Formula  Space group  Method  Result
Ca2Sn3O8  C2/m  a hybrid's calculation of manganese's light (HSE06 ΔSCF on r2SCAN+U's structure, scaled to measurement)  emission energy Eem of Mn²⁺ 2.028 eV
Sr2CeO4  Pbam  r2SCAN+rVV10  volumetric mass density 5.57 g/cc; energy above the lowest-energy combination of other phases -32 meV per atom; E_coh per atom 6.19 eV/atom